crystal, space group, system, method, remark, result, observed
tetragonal H, "I4/mmm, #139", at 2 GPa, HSE06+D3, -, min. optical phonon freq. at Γ (imag. as negative) 264.0 cm⁻¹, -
B2 AlRu, "Pm-3m, #221", -, hybrid DFT (HSE06), -, N(E) within ~0.4 eV of EF 0.595 states/eV per atom, -
InAl4Sb5, I-4, -, PET-OMAD-S (machine-learned potential), without LO-TO splitting, ω_max(Γ) 307 cm⁻¹, -
monoclinic Ti3W5, "C2, #5", -, SevenNet-l3i5 (machine-learned potential), -, Voigt–Reuss–Hill shear modulus 50.74 GPa; Hill Young's modulus EH 140.5 GPa; Poisson's ratio (Voigt–Reuss–Hill average) 0.384; longitudinal wave speed cL in a polycrystal 4.431 km s⁻¹; polycrystalline transverse sound velocity 1.920 km s⁻¹; Debye temperature ΘD from the average sound velocity 256.1 K, -
monoclinic NbP2, "C2/m, #12", "+3.6% uniaxial strain along [010], other dimensions held", DFT (r2SCAN), -, computed Eg 0.00 eV, -
BaAu2ZnIn, F222, -, HSE12s, -, N(E) within ~0.4 eV of EF 0.470 states/eV per atom, -
tetragonal Pb3SnSeTe3, "P4/mmm, #123", "+3% biaxial strain in the (001) plane, other dimensions held", GAM, -, strain energy per atom 15.43 meV per atom; average of the two in-plane principal stresses (tension taken as positive) 2.160 GPa, -
trigonal MgRu2ZnGa2, "P-3m1, #164", -, hybrid DFT (HSE06), -, min. optical phonon freq. at Γ (imag. as negative) 96.05 cm⁻¹, -
cubic FrKTiCl6, "F-43m, #216", -, DFT (r2SCAN), doubtful, hole effective mass mh* harmonically averaged over directions 2.000 m_0, -
orthorhombic InAl2NP2, "Imm2, #44", +3% biaxial strain in the (001) plane, PET-OMat-S (machine-learned potential), -, average volume per atom 19.1 Å³/atom, -
HgNi, Pm-3m, -0.75% biaxial strain in the (001) plane, DFT (r2SCAN), without LO-TO splitting, ω_max(Γ) 180 cm⁻¹, -
tetragonal BeAl2Se4, "I-4, #82", -, PET-OMat-S (machine-learned potential), -, Voigt–Reuss–Hill shear modulus 28.32 GPa; Hill Young's modulus EH 70.12 GPa; single-crystal elastic constant C11 67.16 GPa; single-crystal elastic constant C12 34.97 GPa; single-crystal elastic constant C13 31.03 GPa; single-crystal elastic constant C33 72.79 GPa, -
orthorhombic Mg5Pt3, "Cmmm, #65", -, DFT (PBEsol), -, average volume per atom 16.4 Å³/atom, -
8H-ZnS, P63mc, +0.8% biaxial strain in the (11-20) plane, DFT (PBEsol), without LO-TO splitting, ω_max(Γ) 334 cm⁻¹, unstrained ZnS (F-43m): highest zone-centre phonon 277 cm⁻¹ (Raman scattering at room temperature)
orthorhombic Zr2CuAl, "Pmmm, #47", -, DFT (LDA), -, average volume per atom 17.1 Å³/atom, -
Na2PbI4, Cmmm, -, DFT (PBEsol), -, incompressibility 11 GPa, -
AgCu, P4/mmm, -, EAM (force field), -, average volume per atom 14.9 Å³/atom, -
Sr3InO, Pm-3m, -, BEEF-vdW, -, E_f -1.33 eV/atom, -
TiTa2Si2C5, P3m1, -, r²SCAN+SOC, -, E_f -0.20 eV/atom, -
orthorhombic BaMnO2, "Cmcm, #63", -, DFT (PBEsol), -, E_f -2.04 eV/atom, -
monoclinic Ba3In2As3P, "C2, #5", at 2 GPa, hybrid DFT (HSE06), -, computed Eg 1.55 eV, -
orthorhombic Y2Cu2Sn, "Cmmm, #65", -, DFT (r2SCAN), -, E_f -0.52 eV/atom, -
tetragonal Co3SiAl2, "P4/mmm, #123", -, DFT (PBEsol), -, magnetic moment per atom 0.19 Bohr magnetons per atom, -
trigonal TiTaMoRu3, "P3m1, #156", -, SOGGA, -, average volume per atom 14.6 Å³/atom, -